First-principles data

We ran r2SCAN on Ni2SrBaO6 (P-6m2) and found that its volume is 12.6 Å³/atom.
We ran r2SCAN on AlFeCo2 (Fm-3m) and found that its volume is 11.3 Å³/atom.
We ran HSEsol on spinel ZnFe2O4 (Fd-3m) and found that its volume is 10.5 Å³/atom. Measurements on ZnFe2O4 (Fd-3m) find a volume of 10.74 Å³/atom (diffraction).
When Mn2SiO4 (Pnma) is calculated with r2SCAN, the volume is 11.5 Å³/atom. Experimentally, Mn2SiO4 (Pnma) has a volume of 11.61 Å³/atom (diffraction).
We ran HSE06 on In3CuSb2Te2 (P-4m2) and found that its volume is 32.8 Å³/atom.
We ran PBEsol on Zr3Al3C5 (P63/mmc) and found that its volume is 12.0 Å³/atom.
We ran HSEsol on WSb14O24 (P1) and found that its volume is 17.4 Å³/atom.
We ran r2SCAN+rVV10 on Sr2CuGaO3S (P4/nmm) and found that its volume is 14.5 Å³/atom.
We ran r2SCAN on LaRh2B2C (I4/mmm) and found that its volume is 13.0 Å³/atom.
We ran r2SCAN+rVV10 on Pb(OH)Cl (C2/m) and found that its volume is 17.3 Å³/atom. When it is measured, the volume is 17.49 Å³/atom (diffraction).
When TiLu2O5 (Cmcm) is calculated with HSE06, the volume is 13.9 Å³/atom.
We ran r2SCAN on Lu2GeO5 (C2/c) and found that its volume is 13.5 Å³/atom.